formula & symmetry & case & measured & method & remark & result \\
\hline
Zr2TiVSi8 & P2 & - & - & MACE-MPA-0 (machine-learned potential) & without LO-TO splitting & top optical phonon 364 cm-1 \\
Mg2Zn5O7 & R3m & pressurized to 16 GPa & - & mBJ & - & theoretical band gap 2.83 eV \\
Al4PSb3 & P-4m2 & +4.5% shear strain between [001] and [110] & - & PET-MAD-S 1.6 (machine-learned potential) & without LO-TO splitting & top optical phonon 386 cm-1 \\
epsilon-TiH2 & - & - & - & DFT-PBE & - & resistivity times mean free path, ρλ (in the basal plane) 15.63 10⁻¹⁶ Ω m²; resistivity times mean free path, ρλ (along c) 13.90 10⁻¹⁶ Ω m² \\
Hf2NbVN4 & C2/m & -0.8% uniaxial strain along [010] & - & DFT-PBEsol & - & net moment 0.05 μB/atom \\
MgZnO2 & P4/mmm & - & - & MACE-MPA-0 (machine-learned potential) & - & energy of formation -2.14 eV/atom \\
CoNi3O4 & Cmmm & uniaxial [001] strain of +2% & - & DFT-PBE & - & density of states within about 0.2 eV of the Fermi level 0.649 states/eV per atom; spin polarisation near the Fermi level -33.16 %; largest spin moment on one atom 2.455 μB; energy relative to the unstrained cell 1.084 meV/atom; uniaxial stress, positive in tension 2.344 GPa \\
InGaAlSb3 & P3m1 & - & - & DFT-PBEsol & - & bulk modulus 49 GPa \\
Ta3VO10 & Pm & - & - & MACE-MPA-0 (machine-learned potential) & - & lowest optical phonon at the zone centre (negative if imaginary) -124.3 cm⁻¹ \\
ZrSiO4 & P-421m & - & ZrSiO4 (I41/amd): volume = 10.88 Å³/atom (diffraction) & LAK & - & volume 10.3 Å³/atom \\
GaAlSb2 & Cm & - & - & DFT (LDA) & - & volume 28.3 Å³/atom \\
Mn4InGaO7 & P63/mmc & - & - & PBE+U & - & largest spin moment on one atom 4.570 μB \\
CaCO3 & Ama2 & - & - & HSE06@PBE & - & theoretical smallest direct gap 7.071 eV \\
A15 Mo3Pt & Pm-3n & - & - & DFT-PBE & - & lowest optical phonon at the zone centre (negative if imaginary) 90.51 cm⁻¹ \\
Sn9Si3O16 & C222 & +3% (001) biaxial strain, out-of-plane dimension fixed & - & r2SCAN+rVV10 & - & mean electron mass 0.58 m_e \\
ZrTiO4 & Pmn21 & +2% (001) biaxial strain, out-of-plane dimension fixed & - & DFT-PBEsol & - & mean electron mass 0.97 m_e \\